Simulation summary

We ran HISS on a neutral phosphorus-site vacancy in tavorite-type VPO4F (cell size N_atoms = 28) and found that its calculated widest gap near the Fermi level is 2.904 eV, its calculated gap between filled and empty levels is 0.000 eV, its net spin moment of the cell is 1 μB and its largest spin moment on one atom is 0.213 μB.
When a neutral interstitial copper atom in VSbO5 (C2/c, no. 15) (cell size N_atoms = 28) is calculated with HSE06 (remark: doubtful), the calculated widest gap near the Fermi level is 0.831 eV.
We ran r2SCAN50 on strontium at the lutetium position in pyrochlore lutetium stannate (substituted fraction x = 1/8) (remark: doubtful: the moment doesn't fit the electron count, so bands are partly filled on this k-mesh) and found that its calculated widest gap near the Fermi level is 6.707 eV, its calculated gap between filled and empty levels is 0.000 eV, its net spin moment of the cell is 0.500 μB and its largest spin moment on one atom is 0.064 μB.
When gallium at the aluminum position in cesium pentafluoroaluminate (P4/mmm, no. 123) (substituted fraction x = 1/4) is calculated with r2SCAN, the calculated widest gap near the Fermi level is 6.552 eV and the calculated gap between filled and empty levels is 6.552 eV.
When tin at the indium position in InLuO3 (Pnma, no. 62) (substituted fraction x = 1/8) is calculated with HSE06, the calculated widest gap near the Fermi level is 3.712 eV and the calculated gap between filled and empty levels is 0.000 eV.
When a neutral selenium-site vacancy (site 1 of 4) in ZnCd3Se4 (Pm, no. 6) (cell size N_atoms = 32) is calculated with DD-r2SCANH, the calculated widest gap near the Fermi level is 2.694 eV and the calculated gap between filled and empty levels is 2.694 eV.
We ran mBEEF on S substituting for P (next to 3 Al and 1 In) in InAl3P3As (Amm2) (1 in 12) and found that its calculated widest gap near the Fermi level is 1.420 eV and its calculated gap between filled and empty levels is 0.000 eV.
When germanium at the lead position in PbK2SeTe (P-1, no. 2) (substituted fraction x = 1/6) is calculated with r2SCAN, the calculated widest gap near the Fermi level is 1.317 eV and the calculated gap between filled and empty levels is 1.317 eV.
Experimentally, undoped CaSnO3 (R-3) has a band gap of 4.4 eV (powder, optical absorption). When Ta substituting for Sn in CaSnO3 (R-3) (1 in 6) is calculated with HSE06, the calculated widest gap near the Fermi level is 4.072 eV and the calculated gap between filled and empty levels is 0.000 eV.
When ScLiNa2Cl6 (R3, no. 146) is calculated with HSE06, the calculated widest gap near the Fermi level is 5.640 eV and the calculated gap between filled and empty levels is 5.640 eV.
We ran HSE06 on hydrogen at the oxygen position (4-fold site) in MoSc2CaO6 (R3, no. 146) (substituted fraction x = 1/24) (remark: doubtful) and found that its calculated widest gap near the Fermi level is 1.714 eV.
We ran PBE0 on Sn2CdPbSe4 (P2/m, no. 10) and found that its calculated widest gap near the Fermi level is 0.302 eV and its calculated gap between filled and empty levels is 0.302 eV.
We ran HSE06 on cadmium at the palladium position in pyrite-type palladium pernitride (Pa-3, no. 205) (25% Cd-doped) and found that its calculated widest gap near the Fermi level is 0.370 eV and its calculated gap between filled and empty levels is 0.000 eV.
We ran HSE06 on lutetium at the hafnium position in Nb3HfO6 (R-3, no. 148) (substituted fraction x = 1/4) and found that its calculated widest gap near the Fermi level is 1.434 eV, its calculated gap between filled and empty levels is 0.353 eV, its net spin moment of the cell is 1 μB and its largest spin moment on one atom is 0.209 μB.
We ran HSE06 on a neutral O vacancy (site 2 of 5) in CdZn7O8 (Pmm2) (32-atom cell) and found that its calculated widest gap near the Fermi level is 1.557 eV and its calculated gap between filled and empty levels is 1.557 eV.
When 6H-Ta2Ba4O9 (P6_3/m, no. 176) is calculated with HISS+SOC, the calculated widest gap near the Fermi level is 6.364 eV and the calculated gap between filled and empty levels is 6.364 eV.
When bismuth at the titanium position in TiMnSc2O6 (R3, no. 146) (substituted fraction x = 1/4) is calculated with HSE06, the calculated widest gap near the Fermi level is 2.005 eV, the calculated gap between filled and empty levels is 1.451 eV, the net spin moment of the cell is 19 μB and the largest spin moment on one atom is 4.307 μB.
We ran PBEsol on boron at the aluminum position in AlGaSb2 (I-42d, no. 122) (substituted fraction x = 1/10) and found that its calculated widest gap near the Fermi level is 0.640 eV and its calculated gap between filled and empty levels is 0.640 eV.
We ran HSE06 on KZn4P3 (R-3m) and found that its calculated widest gap near the Fermi level is 1.212 eV and its calculated gap between filled and empty levels is 1.212 eV.
We ran BLYP on SrBaO2 (P-6m2, no. 187) and found that its calculated widest gap near the Fermi level is 2.863 eV and its calculated gap between filled and empty levels is 2.863 eV.
In the lab, undoped SiO2 (amorphous, fused silica) shows a band gap of 8.9 eV. When niobium at the silicon position in low cristobalite (silica) (25% Nb-doped) is calculated with PBEsol (remark: doubtful: the cells may differ in a second way, such as a distortion that only some of them made, so their differences needn't come from the stated change), the calculated widest gap near the Fermi level is 2.943 eV and the calculated gap between filled and empty levels is 0.806 eV.
Experimentally, HgO (Pnma) has a band gap of 1.9 eV (powder). When montroydite (mercuric oxide) (Pnma, no. 62) is calculated with Hartree-Fock+SOC, the calculated widest gap near the Fermi level is 9.465 eV and the calculated gap between filled and empty levels is 9.465 eV.
Experimentally, undoped Ta2O5 (phase not stated) has a band gap of 4.2 eV (300 K). We ran HISS on yttrium at the tantalum position in tantalum pentoxide (Pmmn, no. 59) (25% Y-doped) and found that its calculated widest gap near the Fermi level is 3.772 eV and its calculated gap between filled and empty levels is 3.772 eV.
We ran r2SCAN+D3(BJ) on selenium at the silicon position in silicon disulfide (P2_1/c, no. 14) (substituted fraction x = 1/12) and found that its calculated widest gap near the Fermi level is 2.114 eV and its calculated gap between filled and empty levels is 2.114 eV.